First-principles data

At the DFT (PBEsol) level, O$_7$Si$_2$VZr (C2) (spins alternating (010) planes) shows a magnetic moment of 0.00 μB per atom.
At the HSE06 hybrid DFT level, BeMnSe$_2$ (I-42d) (on the lattice of MgBeSe2) shows a magnetic moment of 1.25 μB per atom.
At the DFT (PBEsol) level, MnO2 (Pnnm) (+0.5% biaxial strain in the (001) plane) shows a magnetic moment of 0.00 μB per atom.
At the SCAN level, RbFeO6I (P312) (at 10 GPa) shows a magnetic moment of 0.22 μB per atom.
According to DFT (PBEsol), F$_6$IrNa$_2$ (P-31m) (at 10 GPa) has a magnetic moment of 0.11 μB per atom.
According to r2SCAN meta-GGA, Al$_2$FeIr$_2$MnNb$_2$ (P-4m2) has a magnetic moment of 0.12 μB per atom.
At the rev-vdW-DF2 level, Pt$_3$Se$_6$Te$_2$Ti (P3m1) shows a magnetic moment of 0.01 μB per atom.
According to HSE06 hybrid DFT, Fe$_3$LaO$_9$Sr$_2$ (P-3m1) (+1% biaxial strain in the (0001) plane) has a magnetic moment of 0.87 μB per atom.
According to SCAN, Fe$_7$Pb (I4/mmm) has a magnetic moment of 2.31 μB per atom.
According to DFT-LDA, VPt2SSe5 (P3m1) has a magnetic moment of 0.15 μB per atom.
At the PBEsol+SOC level, MoS$_4$Se$_2$V$_2$ (P-6m2) shows a magnetic moment of 0.17 μB per atom.
According to r²SCAN+rVV10, C$_{18}$H$_{19}$I$_2$FeN$_6$O$_3$S$_2$ (Cc) (remark: doubtful: the run may have ended in a false, metastable or unconverged electronic or spin state) has a magnetic moment of 0.10 μB per atom.
According to DFT (PBEsol), In$_4$MnPd$_5$ (P4/mmm) (on the lattice of Mg4MnPd5) (remark: doubtful: two programs disagree under PBEsol) has a magnetic moment of 0.41 μB per atom.
At the DFT (PBEsol) level, Fe2Ni9Pb (P4/mmm) shows a magnetic moment of 0.84 μB per atom.
According to DFT (PBEsol), BaScRhO6 (P-31c) (-1% biaxial strain in the (0001) plane) has a magnetic moment of 0.08 μB per atom.
According to PBEsol+SOC, CaF$_5$Ti (C2/c) has a magnetic moment of 0.14 μB per atom.
At the DFT (PBEsol) level, NiRh$_2$ (C2/m) shows a magnetic moment of 0.32 μB per atom.
According to DFT (PBEsol), MnCo2Pt8 (C2/m) (on the lattice of MnCo2Ni8) (remark: doubtful) has a magnetic moment of 0.39 μB per atom.
According to HSE06 hybrid DFT, Ag$_2$CrCu$_2$Te$_4$ (C2/m) has a magnetic moment of 0.30 μB per atom.
At the r2SCAN meta-GGA level, MnN$_2$Sc$_6$Zn (R32) shows a magnetic moment of 0.45 μB per atom.
At the DFT (PBEsol) level, Co$_2$FeTa$_2$ (Immm) (on the lattice of Zr2FeCo2) shows a magnetic moment of 0.54 μB per atom.
According to MS-PBEl, FeCu2Ga (P4/mmm) (on the lattice of FeNi2Ga) has a magnetic moment of 0.43 μB per atom.
When La2NiO12Sr2W2 (R-3) at ambient pressure is measured, the saturation moment per atom is 0.1016 μB (powder, 2 K, SQUID saturation magnetization). According to TASK, La$_2$NiO$_{12}$Sr$_2$W$_2$ (R-3m) (at 20 GPa) has a magnetic moment of 0.11 μB per atom.
At the WC level, PbCo2F6 (P-31m) shows a magnetic moment of 0.67 μB per atom.